{"compound": "SiC", "space_group": "Cmc21", "system": "In-for-Si substitution (In_{Si}) (site 2 of 2), under +2% of biaxial strain in the (11-20) plane, 25% In", "method": "DFT-PBEsol", "remark": "doubtful", "net spin magnetic moment per cell [Bohr magnetons]": 0.157, "maximum local spin moment [Bohr magnetons]": 0.043}
{"compound": "Pd3PAs", "space_group": "Pmm2", "method": "DFT (LDA)", "theoretical Eg [eV]": 0.00}
{"compound": "Hf4CN", "space_group": "Cmmm", "system": "(010) surface, 15.2 Å film", "method": "DFT (LDA)", "remark": "doubtful: it includes the strain energy of another functional's geometry", "surface energy [J/m²]": 2.60}
{"compound": "SnBi2PbO6", "space_group": "R3", "system": "Ge-for-Bi substitution (Ge_{Bi}) (site 2 of 2), 1 in 8", "method": "DFT (LDA)", "substitutional energy [eV]": -0.44}
{"compound": "Cd6S3Te2Se", "space_group": "P31m", "method": "PET-OMat-S (machine-learned potential)", "vt (polycrystal) [km/s]": 1.674, "Debye characteristic temperature from elastic data [K]": 180.4}
{"compound": "SnGe", "space_group": "P3m1", "system": "(11-20) surface, 8.6 Å film, hydrogen-capped", "method": "DFT (LDA)", "ionization energy [eV]": 4.60}
{"compound": "NiPdGeSi", "space_group": "P21/m", "system": "neutral Ni monovacancy (V_{Ni}), 32-atom cell, from the pure elements", "method": "DFT-PBEsol", "formation energy [eV]": 1.44}
{"compound": "alpha-quartz GeO2", "method": "DFT-PBE", "ε(0)": 6.4, "lab value": "GeO2 (P42/mnm): static permittivity = 14.5 (single crystal, in the basal plane, infrared reflectance)"}
{"compound": "Y2GeSiO7", "space_group": "Cm", "system": "neutral Y monovacancy (V_{Y}), 33-atom cell", "method": "DFT-PBEsol", "remark": "doubtful", "net spin magnetic moment per cell [Bohr magnetons]": 3}
{"compound": "ZnI2", "space_group": "P42/nmc", "system": "2D form, 3 layers", "method": "SCAN", "ionization energy [eV]": 6.26}
{"compound": "TiHfN2", "space_group": "P4/mmm", "system": "Sn-for-Ti substitution (Sn_{Ti}), 1 in 8", "method": "MACE-MPA-0 (machine-learned potential)", "substitutional energy [eV]": 6.08}
{"compound": "(110) ZnMn surface", "space_group": "Pm-3m", "system": "4.2 Å film", "method": "DFT (LDA)", "remark": "doubtful: it includes the strain energy of another functional's geometry", "surface energy [J/m²]": 2.07}
{"compound": "Sc3Y2N5", "space_group": "C2/m", "method": "SCAN", "theoretical largest gap near EF [eV]": 0.413, "theoretical energy gap between occupied and unoccupied states [eV]": 0.413}
{"compound": "ZrHfSe4", "space_group": "C2/m", "system": "2D form, 3 layers", "method": "DFT (LDA)", "theoretical minimum direct band gap [eV]": 0.226}
{"compound": "Co4Fe", "space_group": "Immm", "method": "PET-OMat-S (machine-learned potential)", "formation energy [eV atom⁻¹]": 0.02}
{"compound": "ilmenite-type TiZnO3", "space_group": "R-3", "system": "neutral O self-interstitial (O_{i}), 40-atom cell", "method": "DFT-PBE", "theoretical largest gap near EF [eV]": 2.775, "theoretical energy gap between occupied and unoccupied states [eV]": 2.775, "lab value": "undoped TiZnO3 (R-3): band gap = 3.1 eV"}
{"compound": "C", "space_group": "R-3m", "system": "2D form, 5 layers", "method": "rev-vdW-DF2", "cleaving energy [J/m²]": 0.38}
{"compound": "Nb3B2", "space_group": "P4/mbm", "system": "Cr-for-Nb substitution (Cr_{Nb}) (6-fold site), 1 in 18", "method": "SevenNet-l3i5 (machine-learned potential)", "substitutional energy [eV]": 1.69}
{"compound": "NiCo2Si6", "space_group": "C2/m", "system": "Ge-for-Si substitution (Ge_{Si}) (next to 4 Co), 1 in 24", "method": "DFT-PBEsol", "near-Fermi-level density of states (DOS, window half-width ≈ 0.4 eV) [states/eV per atom]": 0.239}
{"compound": "TiZrSe4", "space_group": "P2/m", "method": "PBE+D3(BJ)", "formation energy [eV atom⁻¹]": -1.21}
{"compound": "W7Ti", "space_group": "P2/m", "method": "DFT-PBE", "near-Fermi-level density of states (DOS, window half-width ≈ 0.4 eV) [states/eV per atom]": 0.501}
{"compound": "(110) Si surface", "space_group": "C2/m", "system": "10.2 Å film, hydrogen-capped", "method": "DFT-PBEsol", "E_vac − E_CBM [eV]": 3.48}
{"compound": "(11-20) InBP2 surface", "space_group": "R3m", "system": "7.3 Å film", "method": "DFT-PBEsol", "mean nearest-neighbour (NN) spacing [Å]": 2.082, "film thickness measured between the outermost atomic centers [Å]": 6.535, "min. internuclear distance [Å]": 1.916}
{"compound": "GaAl2P3", "space_group": "P3m1", "system": "(11-20) surface, 7.7 Å film", "method": "WC", "theoretical Eg [eV]": 1.26}
{"compound": "(010) ZnLi2GeO4 surface", "space_group": "C2/m", "system": "7.3 Å film", "method": "DFT-PBEsol", "mean nearest-neighbour (NN) spacing [Å]": 1.896, "film thickness measured between the outermost atomic centers [Å]": 6.324, "min. internuclear distance [Å]": 1.718}
{"compound": "Mo2Ti2TeSe7", "system": "2D form", "method": "MACE-MPA-0 (machine-learned potential)", "mixing enthalpy ΔH_mix with respect to TiMoSe4 and TiMoTe4 in the same 2D structure [meV/atom]": 5.561}
{"compound": "tetragonal zircon BiVO4", "space_group": "I41/amd", "method": "DFT (LDA)", "theoretical Eg [eV]": 2.44}
{"compound": "(11-20) WC-type MoN surface", "system": "7.2 Å film", "method": "PW91", "remark": "doubtful: it includes the strain energy of another functional's geometry", "surface energy [J/m²]": 1.92}
{"compound": "gamma-Ge3N4", "system": "neutral Ge monovacancy (V_{Ge}) (6-fold site), 28-atom cell, Ge-rich", "method": "PBEsol+D3", "remark": "doubtful: it includes the strain energy of another functional's geometry", "formation energy [eV]": 8.09}
{"compound": "Ge4STe3", "space_group": "Pm", "system": "neutral Ge antisite on the Te site (Ge_{Te}) (site 3 of 3), 32-atom cell", "method": "DFT-r2SCAN", "theoretical largest gap near EF [eV]": 0.381, "theoretical energy gap between occupied and unoccupied states [eV]": 0.000}
{"compound": "Ti2HfN3", "space_group": "P-3m1", "system": "F-for-N substitution (F_{N}) (next to 6 Ti), 1 in 12", "method": "DFT (LDA)", "remark": "doubtful: it includes the strain energy of another functional's geometry", "substitutional energy [eV]": 0.29}
{"compound": "(11-20) AlInAsSb surface", "space_group": "P3m1", "system": "8.6 Å film", "method": "DFT-PBEsol", "ionization energy [eV]": 5.08}